Calculated properties

## HgAl2SeTe3 (P1), point defect Sb_Se, substituted fraction x = 1/5
vdW-DF-cx results
M_tot per cell: 1 μ_B
highest spin magnetic moment among all atomic sites: 0.577 μ_B

## CaIrGaSn (Cmc21)
r2SCAN+SOC results
N(E) within ~0.2 eV of E_F: 0.439 states/eV per atom

## Rb4KF5 (Immm), neutral point defect V_F (site 1 of 3), 30 atoms per supercell
DFT (PBEsol) results
M_tot per cell: 1 μ_B
highest spin magnetic moment among all atomic sites: 0.020 μ_B

## Sb2SeTe2 (P2/m), 2D slab, number of layers: 3
rVV10 results
calculated minimum direct band gap: 0.240 eV
lab value: bulk Sb2SeTe2 (alloy, R-3m): band gap 0.24 eV (300 K, infrared transmission)

## SnGe2Si4 (Imm2), neutral point defect Ge_Sn (next to 2 Ge and 2 Si), supercell size: 28 atoms, reference: pure elements
DFT (PBEsol) results
formation energy E_f: -0.3 eV

## SrHfO3 (Cmcm), Ba substituting for Sr (8-fold site), 1 in 8
B3PW91 results
calculated widest band gap in the vicinity of the Fermi level: 5.792 eV
calculated HOMO-LUMO gap: 5.792 eV
lab value: undoped SrHfO3 (cubic perovskite, Pm-3m): band gap 6.1 eV

## CdSn5Se6 (C2/m), (010) surface, 6.3 Å film
TM results
remark: doubtful: it includes the strain energy of another functional's geometry
γ_surf: 0.5 J m-2

## (0001)-oriented 9R lithium surface, 14.9 Å thick film
DFT (PBEsol) results
work function φ: 3.3 eV
lab value: Li (Im-3m): work function 2.93 eV

## Mo4MnB2Si (Fmmm), point defect Fe_Mo, substituted fraction x = 1/16
DFT (PBEsol) results
remark: not the ground state
length of lattice vector a: 8.288 Å
unit-cell parameter b: 8.238 Å
c-axis lattice parameter: 10.99 Å
mean dopant-site bond length (CN = 3): 2.176 Å
relative change in mean atomic volume: -1.094 %

## Bi2Ge3O9 (P63/m), Ni substituting for Ge, 1 in 6
DSH results
M_tot per cell: 4 μ_B
highest spin magnetic moment among all atomic sites: 2.324 μ_B

## Bi2O2Se (I4/mmm)
DSH results
calculated widest band gap in the vicinity of the Fermi level: 1.126 eV
calculated HOMO-LUMO gap: 1.126 eV

## MnZn2O3 (Cc), neutral point defect V_Zn (site 2 of 2), 36 atoms per supercell
DFT (r2SCAN) results
M_tot per cell: 2 μ_B
highest spin magnetic moment among all atomic sites: 4.139 μ_B